Computed values

* orthorhombic Pb₃SnSe₃Te (#38), neutral Va_{Se} defect (next to 4 Pb and 2 Sn), vs. pure elements, 32 atoms/cell: HSE06 (remark: doubtful: it includes the strain energy of another functional's geometry) E_f 2.4 eV
* triclinic HfSn₃S₄Se₄ (#1), Cl_{S} defect (site 1 of 3), on 1 of 12 sublattice sites: r²SCAN+D3(BJ) unit-cell parameter a 6.524 angstrom, b lattice parameter 7.204 angstrom, c lattice constant 7.186 angstrom, mean distance between the dopant and its 3 nearest neighbours 2.807 angstrom, volume change per atom 1.140 %
* TeO3 (R-3c): HSE06 calculated maximum bandgap in the neighbourhood of the Fermi energy 2.917 eV, calculated energy separation between the highest filled and lowest empty states 2.917 eV [experiment: optical gap 3.1 eV (at an unstated temperature, by diffuse reflectance)]
* hexagonal ScS (scandium monosulfide) (#194), (11-20) slab, film 5.4 angstroms in thickness: r2SCAN mean nearest-neighbour distance 2.468 angstrom, film thickness measured between the outermost atomic centers 3.832 angstrom, shortest interatomic distance d_min 2.413 angstrom
* KInBr3 (P-3), Rb substituting for K (9-fold site), 1 in 8: r2SCAN substitutional energy -0.1 eV
* orthorhombic Ir₂Si (#62), Cu_{Si} defect, 25% Cu substitution: HSE06 density of states within about 0.4 eV of the Fermi energy 0.366 states/eV per atom
* tetragonal BeTl₂SiTe₄(100) slab (#121), film 8.3 angstroms in thickness: HISS+SOC E_vac − E_CBM 5.1 eV
* tetragonal Hf₄RhCu (#123), Ag_{Cu} defect, on 1 of 4 sublattice sites: r2SCAN density of states within about 0.4 eV of the Fermi energy 0.616 states/eV per atom
* monoclinic Cu₇Al₃(100) slab (#12), film 6.4 angstroms in thickness: HSE06 (remark: doubtful: it includes the strain energy of another functional's geometry) surface energy per unit area 1.6 J/m2
* 4H-SnS2 (P63mc), Mo substituting for Sn, 1 in 8: r²SCAN+rVV10 substitutional energy 0.2 eV
* tetragonal CoPt₄Ni₄ (#139): PBEsol formation enthalpy 0.0 eV/atom
* rhombohedral CdHg₃ZnTe₅ (#160): PBEsol calculated energy separation between the highest filled and lowest empty states 0.000 eV
* Al5P2As2Sb (R3m), (11-20) surface, 4.0 Å film: TASK ionization energy 6.0 eV
* orthorhombic La₂Zn₅Al₃ (#21), Si_{Al} defect (5-fold site), on 1 of 9 sublattice sites: HSE06 density of states within about 0.4 eV of the Fermi energy 0.336 states/eV per atom
* monoclinic ordered Ga₀.₈Al₀.₂Sb (#8), neutral Va_{Sb} defect (site 4 of 5), 30-atom simulation cell: PBEsol calculated energy separation between the highest filled and lowest empty states 0.000 eV
* orthorhombic La₅Si₃O (#69), neutral Va_{La} defect (14-fold site), 36-atom simulation cell: PBEsol density of states within about 0.4 eV of the Fermi energy 0.714 states/eV per atom
* cubic Mg₄Rh₈AlSi₃ (#221): MACE-MPA-0 (machine-learned potential) average volume per atom 14 Å^3/atom
* tetragonal ZnSiSb₂(110) slab (#122), film 8.5 angstroms in thickness: MS1 E_vac − E_CBM 4.5 eV
* trigonal Ni₂Ga₂Al (#164): r2SCAN average volume per atom 14 Å^3/atom
* hexagonal VSe₂ (vanadium diselenide) (#187): r²SCAN+D3(BJ) magnetic moment 0.3 Bohr magnetons per atom
* NbS (P3m1), Cd substituting for Nb, 1 in 18: r²SCAN+D3(BJ) density of states within about 0.4 eV of the Fermi energy 0.565 states/eV per atom
* MgCu2SiS3Se (Cm), Cl substituting for S (site 1 of 2), 1 in 15: BEEF-vdW calculated maximum bandgap in the neighbourhood of the Fermi energy 0.597 eV, calculated energy separation between the highest filled and lowest empty states 0.597 eV
* tetragonal RuNi₂Al₃(101) slab (#123), film 5.6 angstroms in thickness: r2SCAN surface energy per unit area 2.6 J/m2
* orthorhombic MgHg₄STe₄ (#44), neutral Va_{S} defect, vs. pure elements, 50 atoms/cell: PBEsol E_f 1.8 eV
* orthorhombic Sr₂Pd₅Au₅ (#47), Na_{Sr} defect (next to 6 Au and 12 Pd), on 1 of 4 sublattice sites: SCAN+rVV10 (remark: doubtful: it includes the strain energy of another functional's geometry) substitutional energy 2.4 eV
* Nb3Te (Pm-3n): LDA density of states within about 0.4 eV of the Fermi energy 0.551 states/eV per atom
* tetragonal Ti₆CoCu (#139): EAM (force field) bulk elastic modulus 115 GPa
* Pb5S2I6 (C2/m), sheet, 2 layers: HSE06 ionization energy 6.3 eV
* In2HfSiO7 (Cm): r2SCAN average electron effective mass 0.42 m_0
* tetragonal HfTaSi(001) slab (#139), film 7.2 angstroms in thickness: r²SCAN+rVV10 density of states within about 0.2 eV of the Fermi energy 0.551 states/eV per atom
* trigonal Sc₃C₂ (#164), neutral Va_{C} defect, 35-atom simulation cell: HSE06 density of states within about 0.4 eV of the Fermi energy 0.304 states/eV per atom
* orthorhombic Hf₂N₂Se(100) slab (#71), film 12.4 angstroms in thickness: HSE06 mean nearest-neighbour distance 2.184 angstrom, film thickness measured between the outermost atomic centers 10.73 angstrom, shortest interatomic distance d_min 1.948 angstrom